Computed values

| Compound | Space group | Case | Theory | Remark | Result | lab value |
|---|---|---|---|---|---|---|
| CdIn2SiAs4 | I-42m, tetragonal | (102) slab | r2SCAN+rVV10 | - | surface formation energy 0.7 J m-2 | - |
| MgNi2Bi | P3, trigonal | - | r2SCAN+rVV10 | - | ΔH_f -0.1 eV atom⁻¹ | - |
| La2FeGa6 | Fm-3m, cubic | - | DFT-PBEsol | - | calculated band gap E_g 0.0 eV | - |
| CuNi4O5 | C2/m, monoclinic | - | r2SCAN+U | - | average volume per atom 9 Å^3/atom | - |
| CrCoIrPdPtZn3 | P4/nmm, tetragonal | - | DFT-r2SCAN | - | ΔH_f -0.3 eV atom⁻¹ | - |
| GaSn2Sb | Pmm2, orthorhombic | - | r2SCAN+rVV10 | - | ΔH_f -0.1 eV atom⁻¹ | - |
| CoPdSi | P-62m | - | DFT-r2SCAN | - | bulk elastic modulus 185 GPa | - |
| AgZrO3 | I4/mmm, tetragonal | - | DFT-r2SCAN | the magnetic order is undecided | net spin moment 0.1 μB/atom | - |
| FePd2Au | I4/mmm, tetragonal | - | DFT-r2SCAN | - | rigidity modulus 53 GPa; elastic modulus (E) 145 GPa | - |
| Sr3YScAs4 | P-43n, cubic | - | DFT-r2SCAN | - | calculated E_g^dir 1.66 eV | - |
| KAl2SbO6 | C2/m, monoclinic | - | DFT-r2SCAN | - | mass per unit volume 3.60 g/cm3; energy relative to the most stable decomposition products 55 meV/atom; crystal binding energy relative to isolated atoms 5.25 eV atom⁻¹ | - |
| WFe3Pd4 | I4/mmm, tetragonal | - | DFT-r2SCAN | - | mass per unit volume 11.49 g/cm3; energy relative to the most stable decomposition products 158 meV/atom; crystal binding energy relative to isolated atoms 4.76 eV atom⁻¹; DOS at E_F 0.55 per eV per atom | - |
| Cu8Cr4Ge3O16 | P2/m, monoclinic | - | r2SCAN+U | - | net spin moment 0.0 μB/atom | - |
| Zn2GaSbN4 | I-4, tetragonal | - | DFT-r2SCAN | - | net spin moment 0.0 μB/atom | - |
| NbFe2 | P6222, hexagonal | - | r2SCAN+rVV10 | - | average volume per atom 14 Å^3/atom | - |
| PrZn3WN5 | Ima2, orthorhombic | - | DFT-r2SCAN | - | ΔH_f -0.6 eV atom⁻¹ | - |
| AgTiNbO5 | P-1, triclinic | - | r2SCAN+rVV10 | - | net spin moment 0.0 μB/atom | - |
| IrCuSi2 | C2/c, monoclinic | - | DFT-r2SCAN | - | ΔH_f -0.4 eV atom⁻¹ | - |
| titanium (Ti) | P6/mmm, hexagonal | - | DFT-r2SCAN | - | mass per unit volume 4.64 g/cm3; crystal binding energy relative to isolated atoms 4.69 eV atom⁻¹; DOS at E_F 0.717 per eV per atom | Ti (P63/mmc): cohesive energy = 4.85 eV per atom (tabulated as surface binding energy, taken equal to cohesive energy); Ti (phase not stated): density = 4510 kg/m³ (100 K) |
| BiTiO3 | Pnma | - | r2SCAN+U+rVV10 | - | net spin moment 0.0 μB/atom | - |
| GaHfSbO6 | P21212 | - | r2SCAN+rVV10 | - | ΔH_f -2.5 eV atom⁻¹ | - |
| TiNb4Te2S6 | P-1, triclinic | (-111) slab | DFT-r2SCAN | - | surface formation energy 0.5 J m-2 | - |
| LiLuO2 | R-3m, rhombohedral | - | DFT-r2SCAN | - | ΔH_f -3.1 eV atom⁻¹ | - |
| defect chalcopyrite zinc gallium selenide | - | (102) slab | r2SCAN+rVV10 | - | surface formation energy 0.7 J m-2 | - |
| NiCoMnMo4B7N7SeS7Cl6 | P-3, trigonal | - | r2SCAN+rVV10 | - | average volume per atom 16 Å^3/atom | - |
| Sr2ScO3 | I4mm, tetragonal | - | DFT-r2SCAN | - | ΔH_f -3.0 eV atom⁻¹ | - |
| Zn3AlCrN4 | R3m, rhombohedral | - | DFT-r2SCAN | the magnetic order is undecided | net spin moment 0.3 μB/atom | - |
| Co(IO3)4 | P21, monoclinic | - | r2SCAN+U | - | bulk elastic modulus 26 GPa | - |
| La2Co3O7 | P21, monoclinic | (10-2) slab | DFT-r2SCAN | - | surface formation energy 0.8 J m-2 | - |
| ice VIII (water) | I41/amd, tetragonal | - | r2SCAN0 | - | net spin moment 0.0 μB/atom | - |
| La4Fe6O15 | Cm, monoclinic | - | DFT-r2SCAN | - | largest atomic magnetic moment 3.63 Bohr magnetons; saturation magnetic polarisation J_s 0.00 T; magnetic energy difference ΔE = E_other − E_FM (lowest-energy other order) -207 meV per magnetic atom | - |
| tungsten (W) | Pm-3n, cubic | - | DFT-r2SCAN | - | average volume per atom 16 Å^3/atom | volume = 16.42 Å³/atom (diffraction) |